## PuCs2Cl6 [P-3m1]
r2SCAN+rVV10 and HSE06 results
electronic permittivity: 2.95
ionic permittivity: 3.11
refractive index: 1.72
birefringence: 0.044
reflectance below the gap: 0.070
electronic polarisability: 26.6 Å³ per formula unit
lab value: refractive index = 1.699 (at 589 nm, least principal value)

## TaCu3Te3Se [R3m]
r2SCAN and r2SCAN+rVV10 results
electronic permittivity: 8.34
ionic permittivity: 0.29
refractive index: 2.89
birefringence: 0.086
reflectance below the gap: 0.236
electronic polarisability: 33.7 Å³ per formula unit

## Ba2NiP2O8 [P21/c]
r2SCAN+U and HSE06 results
electronic permittivity: 2.84
refractive index: 1.68
birefringence: 0.022
reflectance below the gap: 0.065
electronic polarisability: 17.2 Å³ per formula unit
highest polar longitudinal frequency: 1169 cm-1

## InAsO4 [Cmcm]
HSE06 hybrid DFT results
electronic permittivity: 3.26
refractive index: 1.81
birefringence: 0.004
reflectance below the gap: 0.082
electronic polarisability: 8.06 Å³ per formula unit

## FeBiBa2O6 [Fm-3m]
HSE06 hybrid DFT results
electronic permittivity: 5.70
refractive index: 2.39
birefringence: 0.000
reflectance below the gap: 0.168
electronic polarisability: 20.6 Å³ per formula unit

## InNiAgF6 [P-31c]
r2SCAN+U and HSE06 results
electronic permittivity: 2.31
ionic permittivity: 3.49
refractive index: 1.52
birefringence: 0.047
reflectance below the gap: 0.043
electronic polarisability: 9.46 Å³ per formula unit

## aluminate sodalite Al6Sr4O12Se
HSE06 hybrid DFT results
electronic permittivity: 2.67
refractive index: 1.63
birefringence: 0.000
reflectance below the gap: 0.058
electronic polarisability: 34.6 Å³ per formula unit

## HfSe2 [R-3m]
HSE06 hybrid DFT results
electronic permittivity: 8.29
refractive index: 2.88
birefringence: 0.919
reflectance below the gap: 0.235
electronic polarisability: 13.1 Å³ per formula unit
lab value: HfSe2 (P-3m1): electronic permittivity = 7.25 (in the basal plane, FTIR micro-reflectance), refractive index = 2.84 (at 589 nm, only one index listed)